Calculated properties

Formula	Space group	System	observed	Theory	Remark	Result
zincblende CdS	F-43m	-	band gap 2.4 eV (sphalerite); CdS (wurtzite, zincblende): hole mass 0.8 m_e (300 K)	DFT-HSE06	-	calculated E_g^dir 2.095 eV; direction-averaged hole mass m_h (harmonic mean) 0.369 m_e
O3 Sb2	P21/m	at 8 GPa	O3 Sb2 (orthorhombic, Pccn) at ambient pressure: optical gap 3.3 eV	r²SCAN+D3(BJ)	-	calculated E_g^dir 2.545 eV
Cd1 Cu2 Se1 Sn1 Te3	Cm	-1% uniaxial strain along [100]	-	DFT-HSE06	-	calculated E_g^dir 0.599 eV
B1 Ga1 N2	P3m1	-	-	HSEsol	-	calculated E_g^dir 4.733 eV; direction-averaged hole mass m_h (harmonic mean) 0.690 m_e
titanium sulfide TiS2	-	2D form, +1% biaxial strain in its plane	-	DFT-r2SCAN	-	calculated E_g^dir 0.710 eV
sodium tin chloride NaSnCl3	Cm	-	-	DD-r²SCANH	-	calculated E_g^dir 5.292 eV
Ge2 H6 Zn1	P21/c	-	-	optB88-vdW	-	calculated E_g^dir 2.757 eV
As2 B3 Ga1 N2	Pmm2	-	-	GW (G₀W₀@r²SCAN)	-	calculated E_g^dir 0.483 eV
magnesium tin zinc oxide MgSn2Zn3O6	P4mm	-	-	DFT (LDA)	-	calculated E_g^dir 1.565 eV
yttrium tin telluride Y2SnTe4	Cm	at 2 GPa	-	revM06	-	calculated E_g^dir 2.331 eV
aluminum gallium arsenide AlGa6As7	R3m	-	-	DFT-HSE06	-	calculated E_g^dir 1.454 eV
magnesium mercury sulfide Mg3HgS4	Pmm2	-	-	DFT (LDA)	-	calculated E_g^dir 1.635 eV
Ge1 Sc2 Te4	I-4	on the lattice of GeIn2Te4	-	DFT-HSE06	-	calculated E_g^dir 1.480 eV; direction-averaged hole mass m_h (harmonic mean) 0.697 m_e
zinc magnesium sulfide ZnMg2S3	P3m1	-	-	PBE0	-	calculated E_g^dir 4.410 eV
CaPbCu4O6	P21/m	-	-	r²SCAN0	doubtful: the k-points may have missed a band edge, or a crossing of bands	calculated E_g^dir 0.780 eV
ε-InSe	P-6m2	+2.4% uniaxial strain along [11-20]	unstrained InSe (P-6m2): band gap 1.31 eV (4 K, near-band-edge photoluminescence peak)	HSE06+D3	-	calculated E_g^dir 1.031 eV; elastic strain energy 3.073 meV atom⁻¹; uniaxial stress (tension positive) 1.361 GPa